With DFT (PBEsol), we obtain for NaBaPbReO6 (space group No. 216) (remark: doubtful) a mh* (harmonic average over directions) of 1.950 m_0. With rev-vdW-DF2, we obtain for alpha-GeS (remark: doubtful) a mh* (harmonic average over directions) of 0.474 m_0. When it is measured, the hole mass is 1.59 m_e (orthorhombic layered, along b, 77 K, ARPES). Calculations on B8As4Bi3Sb (space group No. 119) with DFT (PBE) yield a mh* (harmonic average over directions) of 0.192 m_0 and a mixing energy relative to B2AsSb and B2AsBi in the P-4m2 structure of 3.110 meV atom⁻¹. With revTPSS, we obtain for a sheet of W2MoTe4Se2 a mh* (harmonic average over directions) of 0.529 m_0. With DFT (PBE), we obtain for HgIn2Se4 (mercury indium selenide) (space group No. 5) a mh* (harmonic average over directions) of 0.235 m_0. With LAK, we obtain for δ-ZnCl2 a mh* (harmonic average over directions) of 1.396 m_0. With DFT-LDA, we obtain for an ultrathin sheet of MgGeSi2O6 (space group No. 146) (1L) (remark: doubtful) a mh* (harmonic average over directions) of 8.927 m_0. Calculations on In2Al8P5As5 (space group No. 8) with DFT (PBEsol) yield a mh* (harmonic average over directions) of 0.402 m_0. With PBE+D3(BJ), we obtain for an ultrathin sheet of Hf3S5Te (space group No. 146) (thickness of 2 layers) a mh* (harmonic average over directions) of 0.252 m_0. Calculations on MgCd2ZnTeS3 (space group No. 1) with DFT (PBEsol) yield a mh* (harmonic average over directions) of 0.322 m_0 and a mixing energy relative to MgCd2ZnTe4 and MgCd2ZnS4 in the I-4 structure of 24.75 meV atom⁻¹. With DFT-LDA, we obtain for an ultrathin sheet of HfSSe (space group No. 156) (thickness of 3 layers) a mh* (harmonic average over directions) of 0.190 m_0. Calculations on In2AlGaS6 (indium aluminum gallium sulfide) (space group No. 1) with r2SCAN meta-GGA (remark: doubtful) yield a mh* (harmonic average over directions) of 1.025 m_0. With r2SCAN meta-GGA, we obtain for CdPbSnS3 (space group Pm) (remark: doubtful: the gap is so narrow that the bands may be inverted) a mh* (harmonic average over directions) of 0.258 m_0. Calculations on an ultrathin sheet of W2SSe3 (space group No. 11) (1L) with PBE+D3(BJ) yield a mh* (harmonic average over directions) of 0.452 m_0. Calculations on stishovite (SiO2) (space group P42/mnm) with DFT (PBEsol) yield a mh* (harmonic average over directions) of 1.242 m_0. Calculations on Ge2SnN4 (space group No. 9) with DFT (PBE) (remark: doubtful) yield a mh* (harmonic average over directions) of 1.518 m_0.